{"compound": "Ce(HPO3)2", "space_group": "P-3m1", "expt.": "volume = 14.28 Å³/atom (293 K, diffraction)", "method": "r2SCAN+rVV10", "volume [Å3/atom]": 13}
{"compound": "LiZnPS4", "space_group": "I-4, tetragonal", "expt.": "volume = 20.96 Å³/atom (diffraction)", "method": "r2SCAN meta-GGA", "volume [Å3/atom]": 21}
{"compound": "SrPrAl4 intermetallic", "space_group": "F-43m, cubic", "method": "BEEF-vdW", "volume [Å3/atom]": 23}
{"compound": "gamma-CuTi-type ZrAg", "expt.": "volume = 19.85 Å³/atom (diffraction)", "method": "DFT (PBE)", "volume [Å3/atom]": 20}
{"compound": "ThCoSn intermetallic", "space_group": "P-62m, hexagonal", "method": "r2SCAN+rVV10", "volume [Å3/atom]": 21}
{"compound": "cesium platinum antimonide (CsPtSb)", "space_group": "P63/mmc, hexagonal", "method": "DFT (PBE)", "volume [Å3/atom]": 36}
{"compound": "B2 ZrOs", "expt.": "volume = 17.37 Å³/atom (diffraction)", "method": "DFT (PBE)", "volume [Å3/atom]": 18}
{"compound": "Ba3Pd2Ag2", "space_group": "Immm", "method": "r2SCAN meta-GGA", "volume [Å3/atom]": 30}
{"compound": "NpO3", "space_group": "I4/mcm", "method": "HSE06 hybrid DFT", "volume [Å3/atom]": 18}
{"compound": "LaPtSi3", "space_group": "I4mm", "method": "r2SCAN meta-GGA", "volume [Å3/atom]": 18}
{"compound": "SnGeO3", "space_group": "R-3, rhombohedral", "method": "vdW-DF3-opt2", "volume [Å3/atom]": 15}
{"compound": "radium barium copper silicide (RaBaCuSi)", "space_group": "Pmmn, orthorhombic", "method": "r2SCAN meta-GGA", "volume [Å3/atom]": 32}
{"compound": "Y2Sn", "space_group": "P63/mmc", "method": "r2SCAN meta-GGA", "volume [Å3/atom]": 28}
{"compound": "calcium lutetium selenide (CaLu2Se4)", "space_group": "R-3m, rhombohedral", "method": "HSE06+D3", "volume [Å3/atom]": 25}
{"compound": "Ho2O2Se", "space_group": "P-3m1, trigonal", "expt.": "volume = 16.98 Å³/atom (diffraction)", "method": "r2SCAN meta-GGA", "volume [Å3/atom]": 17}
{"compound": "strontium copper silicide (SrCuSi)", "space_group": "P63/mmc, hexagonal", "method": "r2SCAN meta-GGA", "volume [Å3/atom]": 23}
{"compound": "KY2Ga6 intermetallic", "space_group": "P6/mmm, hexagonal", "method": "DFT (PBE)", "volume [Å3/atom]": 24}
{"compound": "barium magnesium antimonide (BaMg2Sb2)", "space_group": "Pnma, orthorhombic", "expt.": "BaMg2Sb2 (P-3m1): volume = 31.92 Å³/atom (diffraction)", "method": "r2SCAN meta-GGA", "volume [Å3/atom]": 32}
{"compound": "SnP", "space_group": "I4mm", "method": "r2SCAN meta-GGA", "volume [Å3/atom]": 22}
{"compound": "Ba4Bi2Te", "space_group": "I-42d", "method": "r2SCAN+rVV10", "volume [Å3/atom]": 42}
{"compound": "NpNSe", "space_group": "P4/nmm, tetragonal", "method": "r2SCAN meta-GGA", "volume [Å3/atom]": 17}
{"compound": "yttrium nickel bromide (Y2NiBr)", "space_group": "Pnma, orthorhombic", "method": "r2SCAN+rVV10", "volume [Å3/atom]": 25}
{"compound": "Sr2SnO4", "space_group": "Pbam", "method": "r2SCAN meta-GGA", "volume [Å3/atom]": 15}
{"compound": "Mg(OH)2", "space_group": "R-3m, rhombohedral", "expt.": "Mg(OH)2 (P-3m1): volume = 8.15 Å³/atom (diffraction)", "method": "r2SCAN+rVV10", "volume [Å3/atom]": 8}
{"compound": "barium thorium phosphide (Ba2ThP2)", "space_group": "P-3m1, trigonal", "method": "r2SCAN+rVV10", "volume [Å3/atom]": 36}
{"compound": "C15 ErAl2", "method": "r2SCAN meta-GGA", "volume [Å3/atom]": 20}
{"compound": "AlSiAsSe", "space_group": "P-3m1, trigonal", "method": "HSE06+D3", "volume [Å3/atom]": 23}
{"compound": "Li2MgO2", "space_group": "P-3m1", "method": "r2SCAN meta-GGA", "volume [Å3/atom]": 8}
{"compound": "ordered Hg0.4Cd0.6", "space_group": "P-3m1, trigonal", "method": "r2SCAN+rVV10", "volume [Å3/atom]": 22}
{"compound": "LiGdOSe", "space_group": "P4/nmm, tetragonal", "method": "r2SCAN meta-GGA", "volume [Å3/atom]": 17}
{"compound": "MgOs3B4", "space_group": "Cmcm", "expt.": "volume = 10.53 Å³/atom (diffraction)", "method": "r2SCAN meta-GGA", "volume [Å3/atom]": 10}
{"compound": "NiAgSb2", "space_group": "P-3m1", "method": "r2SCAN meta-GGA", "volume [Å3/atom]": 21}